First-principles data

Q: What does mBEEF give for Fe₂AgS₃ in #64?
A: The density of states within about 0.4 eV of the Fermi energy is 0.619 states/eV per atom.

Task: estimate the PBEsol result for a (100) film of MgLa2P2 (about 12 Å thick (on the ordered crystal's own axes)).
Answer: unit-cell edge length a 3.987 Å, lattice constant b 7.656 Å, mean nearest-neighbour (NN) spacing 2.813 Å and separation of the outermost nuclei along the surface normal 10.01 Å

Task: estimate the SevenNet-l3i5 (machine-learned potential) result for the (100) surface of FeSO4 in Pmn21 (11.9 Å film) (remark: not the ground state).
Answer: surface formation energy 0.30 J m⁻²

Task: estimate the HSE06 result for selenium at the tellurium position (Se(Te)) in CuZn₂GaTe₄ in #121 (1-in-20 replacement).
Answer: calculated largest gap near E_F 1.709 eV and calculated energy gap between occupied and unoccupied states 1.709 eV

Q: What does r2SCAN give for bismuth at the tin position (Bi(Sn)) in La₃SnO₃ in #12 (1-in-4 replacement)?
A: The substitutional energy is -0.88 eV.

Q: What does PBEsol give for a neutral iridium-site vacancy (V(Ir)) in Ba₂IrAgN in #123 (supercell of 30 atoms)?
A: The density of states within about 0.4 eV of the Fermi energy is 0.467 states/eV per atom.

Task: estimate the MACE-MPA-0 (machine-learned potential) result for Cu₂Pt₃Ag₄ in #44.
Answer: v_t (polycrystal) 1.770 km/s and Debye temperature derived from elastic moduli 235.9 K

Task: estimate the PBEsol result for YGaF₆ in #225 (remark: doubtful).
Answer: hole effective mass (harmonic mean over directions) 3.796 m0

Q: What does PBEsol give for the (11-20) surface of Co4PtNi3 in R3m (3.8 Å film)?
A: The surface formation energy is 2.58 J m⁻².

Task: estimate the PBEsol result for phosphorus at the nitrogen position (P(N)) in silver tetracyanoborate in #215 (1-in-16 replacement).
Answer: calculated largest gap near E_F 3.506 eV and calculated energy gap between occupied and unoccupied states 3.506 eV

Task: estimate the PET-OMat-S (machine-learned potential) result for La₂AgSn₂ in #127.
Answer: single-crystal elastic constant C44 45.08 GPa and Poisson's ratio (Hill) 0.277

Q: What does PBEsol give for a (010)-oriented surface of ordered In₀.₅Sc₀.₅N in #26 (d_slab = 18.3 Å)?
A: The CBM depth below vacuum is 4.08 eV.

Q: What does BEEF-vdW give for Fe2IrCo2NiGa2 in P-4m2?
A: The density of states within about 0.4 eV of the Fermi energy is 0.633 states/eV per atom, the DOS spin polarization near E_F is -45.24 % and the maximum local spin moment is 2.778 Bohr magnetons.

Q: What does r²SCAN+D4 give for a (100)-oriented surface of ordered CdSe₀.₅Te₀.₅ in #129 (d_slab = 4.2 Å) (remark: doubtful: it includes the strain energy of another functional's geometry)?
A: The surface formation energy is 0.41 J m⁻².

Task: estimate the r2SCAN result for the (101) surface of MoRh5Ga4 in P4/mmm (11.3 Å film).
Answer: surface formation energy 2.15 J m⁻²

Task: estimate the rMS-RPBEl result for Zr₄SO₃H₄Br₄ in #160.
Answer: electron effective mass m* 1.79 m0

Task: estimate the HSE06 result for ordered Hf₀.₂Ti₀.₈C in #139.
Answer: density of states within about 0.2 eV of the Fermi energy 0.101 states/eV per atom

Q: What does PBEsol give for a (010)-oriented surface of InCdBr₃ in #62 (d_slab = 8.1 Å)?
A: The VBM depth below vacuum is 6.01 eV.

Q: What does HISS give for a (101̄0)-oriented surface of BaPdO₃ in #186 (d_slab = 14.7 Å)?
A: The CBM depth below vacuum is 1.60 eV.

Q: What does LDA give for Tl3AsSe3 in R3m?
A: The atomic volume is 26.9 Å3/atom.
As measured, it has a volume of 28.50 Å³/atom (diffraction).

Task: estimate the SCAN result for a neutral tin-site vacancy (V(Sn)) (next to 2 Ge and 2 Sn) in Sn₃Ge₇Si₂ in #5 (pure-element reservoirs, 36-atom supercell) (remark: doubtful: it includes the strain energy of another functional's geometry).
Answer: formation energy E_f 1.46 eV

Q: What does PBEsol give for a (100)-oriented surface of MgCeSn₂ in #121 (d_slab = 8.2 Å)?
A: The WF is 4.00 eV.

Q: What does optB88-vdW give for a (010)-oriented surface of KHO in #14 (d_slab = 9.8 Å)?
A: The calculated E_g^dir is 3.287 eV.

Q: What does BEEF-vdW give for gold at the nickel position (Au(Ni)) in nickel cobalt oxide in #141 (1-in-4 replacement) (remark: doubtful: it includes the strain energy of another functional's geometry)?
A: The substitutional energy is 2.68 eV.

Q: What does PBEsol give for niobium at the bismuth position (Nb(Bi)) in eulytine (bismuth orthosilicate) (1-in-8 replacement)?
A: The net μ_spin per cell is 2 Bohr magnetons and the maximum local spin moment is 0.972 Bohr magnetons.

Q: What does r²SCAN+SOC give for a (110)-oriented surface of SrCa₂Au₃ in #123 (d_slab = 5.1 Å) (remark: doubtful)?
A: The density of states within about 0.2 eV of the Fermi energy is 0.709 states/eV per atom.

Task: estimate the PBEsol result for a (100)-oriented surface of IrNi in #141 (d_slab = 3.6 Å).
Answer: surface formation energy 2.87 J m⁻²

Task: estimate the PBEsol result for Ni₆SbTe₂ in #107.
Answer: density of states within about 0.2 eV of the Fermi energy 0.712 states/eV per atom

Task: estimate the HSE06 result for silver at the titanium position (Ag(Ti)) in C15 TiCr₂ (dopant: Ag, 12.5%).
Answer: density of states within about 0.4 eV of the Fermi energy 0.554 states/eV per atom

Q: What does r2SCAN give for the (100) surface of HfTaGe in P4/nmm (9.5 Å film)?
A: The WF is 4.25 eV.

Q: What does HSEsol give for aluminum at the zirconium position (Al(Zr)) (site 2 of 2) in Zr₂Ta₂WC₅ in #8 (1-in-6 replacement)?
A: The density of states within about 0.4 eV of the Fermi energy is 0.211 states/eV per atom.

Task: estimate the PBEsol result for hafnium at the molybdenum position (Hf(Mo)) (site 1 of 2) in β-magnesium molybdate in #12 (1-in-4 replacement) (remark: doubtful).
Answer: substitutional energy 1.37 eV